| Crystal | Space group | Case | Functional | Remark | Result | experiment |
|---|---|---|---|---|---|---|
| Pt2CuAl | P4/mmm, tetragonal | - | LAK | - | near-Fermi-level density of states (DOS, window half-width ≈ 0.2 eV) 0.190 states/eV per atom; average band velocity magnitude at E_F 6.165 10⁵ m/s | - |
| LaIrRh | Imma, orthorhombic | - | OFR2 | doubtful: it includes the strain energy of another functional's geometry | formation energy from the elements -0.74 eV per atom | - |
| Li2RbPSe3S | Cm, monoclinic | - | PET-OMat-S (machine-learned potential) | - | bulk modulus B_0 24 GPa | - |
| In3AlSb2As2 | C2, monoclinic | - | PBEsol | without LO-TO splitting | highest-frequency Γ mode without LO–TO splitting 330 cm⁻¹ | - |
| Cd2Zn2S3Te | P3m1 | - | r2SCANh | - | calculated E_g^dir 0.479 eV | - |
| ordered Sc0.8In0.2N | I4/m, tetragonal | - | r2SCAN | - | direction-averaged hole mass m_h (harmonic mean) 0.457 m_e | - |
| wurtzite BP | - | uniaxial [0001] strain of +0.8% | CAM-B3LYP | - | calculated E_gap 4.71 eV | unstrained BP (F-43m): band gap 2.0 eV (298 K) |
| BaSrIn2N2 | Imma, orthorhombic | - | PET-OMAD-S (machine-learned potential) | - | mean atomic volume 21.9 Å3/atom | - |
| ZnCN2 | I-42d, tetragonal | uniaxial [110] strain of -0.5% | r2SCAN+D3(BJ)-ATM | - | calculated E_gap 3.87 eV | unstrained ZnCN2 (I-42d): band gap 4.32 eV (indirect gap) |
| TaNbGe | Fmmm, orthorhombic | - | HSE06 | - | near-Fermi-level density of states (DOS, window half-width ≈ 0.2 eV) 0.473 states/eV per atom | - |
| GeNb3C3Sn | Amm2, orthorhombic | - | r2SCAN | - | mean atomic volume 16.9 Å3/atom | - |
| Al2NP | Pmn21, orthorhombic | (001) biaxial strain, ε = -1% | PBEsol | - | strain energy 2.722 meV/atom; mean in-plane stress σ_∥ (positive = tensile) -2.976 GPa | - |
| BaHgSbH | P4/nmm, tetragonal | - | r2SCAN | - | min. optical phonon freq. at Γ (imag. as negative) 37.40 cm⁻¹ | - |
| In4Au4BiSb3 | P-43m, cubic | - | HSE06 | - | min. optical phonon freq. at Γ (imag. as negative) 34.26 cm⁻¹ | - |
| corundum-type In2S3 | - | - | MACE-MPA-0 (machine-learned potential) | - | min. optical phonon freq. at Γ (imag. as negative) 57.40 cm⁻¹ | - |
| W2V2SSe7 | P3m1, trigonal | keeping the W2Mo2SSe7 lattice | PBEsol+DMFT | - | largest local d moment surviving at long times in the paramagnet 0.567 μB; max. d-shell μ_inst 1.867 μB; ratio of the quasiparticle effective mass to the band mass 1.534 | - |